Formula & Symmetry & Case & Theory & V/N [Å³ per atom] & lab value \\
\hline
Sn$_{2}$SbO$_{6}$ & P4$_{2}$/mnm & - & r²SCAN & 13 & - \\
BaYAlTiO6 & Pc & - & r²SCAN & 11 & - \\
LaBeB$_{3}$O$_{7}$ & Pc & - & r2SCAN+rVV10 & 8 & - \\
LiSc$_{2}$Ni$_{2}$CuSn$_{2}$ & R3m & - & r²SCAN & 16 & - \\
SrRu$_{2}$Rh$_{2}$B$_{4}$ & P$\bar{4}$ & - & r²SCAN & 13 & - \\
lanthanum difluoride & P6$_{3}$/mmc & - & HSE06+D3 & 16 & - \\
ZnIn$_{8}$Pb$_{2}$ & P4/mmm & - & r²SCAN & 27 & - \\
LiLa$_{2}$VO$_{6}$ & C2 & - & r²SCAN & 14 & - \\
NaCaCu$_{2}$O$_{4}$ & I4/mmm & - & r²SCAN & 11 & - \\
Sr$_{2}$Ti$_{3}$O$_{8}$ & Cmm2 & - & r²SCAN & 12 & - \\
NaSbTeO$_{6}$ & P4$_{2}$nm & - & r2SCAN+rVV10 & 12 & - \\
Pd$_{8}$Ge & Cmmm & - & r²SCAN & 15 & - \\
CsBaSb & Pnma & - & r²SCAN & 49 & - \\
InNb$_{3}$Te$_{2}$I$_{6}$ & P3m1 & - & r2SCAN+rVV10 & 37 & - \\
MgCo$_{2}$B$_{2}$ & I4/mmm & - & r²SCAN & 10 & - \\
KNa$_{2}$AlF$_{6}$ & R3 & - & r²SCAN & 13 & - \\
GaAl4P5 & P63mc & no spin & r2SCAN+rVV10 & 20 & - \\
Tl$_{4}$RaSe$_{7}$ & Pmn2$_{1}$ & - & r2SCAN+rVV10 & 31 & - \\
NaAgGaAlO4 & P3m1 & - & r2SCAN+rVV10 & 11 & - \\
SnSi10N14 & P21/m & - & r²SCAN & 12 & - \\
NaMgPdAgSb2 & Pmm2 & - & r2SCAN+rVV10 & 22 & - \\
YRh$_{2}$Si$_{2}$ & I4/mmm & - & r²SCAN & 16 & - \\
BaMgSn$_{2}$Te$_{2}$O$_{12}$ & P312 & - & r²SCAN & 14 & - \\
Ca$_{2}$Cu$_{3}$O$_{4}$Cl$_{2}$ & I4/mmm & - & r2SCAN+U & 16 & - \\
Tl$_{2}$AlGe$_{4}$BO$_{12}$ & I$\bar{4}$ & - & r²SCAN & 15 & - \\
MnCo$_{2}$ & P$\bar{3}$m1 & - & r²SCAN & 12 & - \\
Ca$_{2}$InO(OH)$_{3}$ & P$\bar{3}$m1 & - & r²SCAN & 13 & - \\
GaAl$_{3}$N$_{4}$ & R3m & - & HSE & 11 & - \\
BaPbLa$_{2}$Ga$_{2}$O$_{8}$ & P2$_{1}$ & - & r²SCAN & 15 & - \\
TcSi2 & P6222 & - & r²SCAN & 13 & - \\
Sr2Sn2V4WMoO22 & P1 & - & r²SCAN & 15 & - \\
ThCr2Si2-type TlCo$_{2}$S$_{2}$ & - & - & r²SCAN & 19 & volume = 18.13 Å³/atom (diffraction) \\